Benchmark for CuNb2O6 (Pbcn)

### Volume
| source | value | notes |
|---|---|---|
| r²SCAN+U | 11.32 Å³/atom | calculated |
| r²SCAN | 11.3 Å³/atom | calculated |
| measured | 11.26 Å³/atom | diffraction |